Simulation summary

InPd4Sr (space group F-43m), copper-for-palladium substitution, sublattice concentration 1/16; r2SCAN; average DOS within approximately ±0.4 eV of the Fermi level 0.389 states/eV per atom
W4TaSi10 (space group I4/mmm), germanium-for-silicon substitution (site 5 of 5), Ge doping level: 10%; r2SCAN; average DOS within approximately ±0.4 eV of the Fermi level 0.163 states/eV per atom
CuLaBaO4 (space group Fmm2); vdW-DF-C09; average DOS within approximately ±0.4 eV of the Fermi level 0.281 states/eV per atom
Cu4Au5Mg (space group P4/mmm); r2SCAN; average DOS within approximately ±0.4 eV of the Fermi level 0.274 states/eV per atom
IrMnCrSi (space group F-43m), tin-for-silicon substitution, sublattice concentration 1/8; PBEsol (remark: doubtful); average DOS within approximately ±0.4 eV of the Fermi level 0.397 states/eV per atom; spin polarization near the Fermi level 74.32 %; cell spin magnetic moment 16.02 μ_B; maximum spin magnetic moment on a single atom 2.917 μ_B
AlTi2C MAX phase (space group P6_3/mmc), calcium-for-titanium substitution, sublattice concentration 1/16; vdW-DF3-opt2; average DOS within approximately ±0.4 eV of the Fermi level 0.488 states/eV per atom
AlRu2La2 (space group Immm), neutral ruthenium monovacancy, 35-site supercell; HSE06; average DOS within approximately ±0.4 eV of the Fermi level 0.538 states/eV per atom
hexagonal FeMnP; r2SCAN; average DOS within approximately ±0.4 eV of the Fermi level 0.339 states/eV per atom; spin polarization near the Fermi level 2.33 %; maximum spin magnetic moment on a single atom 3.220 μ_B; vs experiment: FeMnP (Pnma): ordered moment 2.6 μB (for Mn)
MgCaBa (space group I4mm), zinc-for-magnesium substitution, sublattice concentration 1/9; HSE06; average DOS within approximately ±0.4 eV of the Fermi level 0.903 states/eV per atom
Y5C (space group R-3m); HSE06; average DOS within approximately ±0.4 eV of the Fermi level 0.952 states/eV per atom
CoV3Ta2 (space group R-3m); PBEsol; average DOS within approximately ±0.4 eV of the Fermi level 1.080 states/eV per atom
L12 Co3Ti, germanium-for-cobalt substitution, sublattice concentration 1/24; r2SCAN (remark: doubtful: the cells may differ in a second way, such as a distortion that only some of them made, so their differences needn't come from the stated change); average DOS within approximately ±0.4 eV of the Fermi level 0.651 states/eV per atom; spin polarization near the Fermi level -76.02 %; cell spin magnetic moment 18.33 μ_B; maximum spin magnetic moment on a single atom 1.976 μ_B
1T-TiTe2, iridium-for-titanium substitution, sublattice concentration 1/9; PBEsol; average DOS within approximately ±0.4 eV of the Fermi level 0.484 states/eV per atom
SnGeS2SeTe (space group P1); TM; average DOS within approximately ±0.4 eV of the Fermi level 0.156 states/eV per atom
Pt2TiZrSi2 (space group Pmc2_1); r²SCAN+SOC; average DOS within approximately ±0.4 eV of the Fermi level 0.332 states/eV per atom
AgPd5Si (space group P4/mmm), lead-for-silver substitution, sublattice concentration 1/4; r2SCAN; average DOS within approximately ±0.4 eV of the Fermi level 0.423 states/eV per atom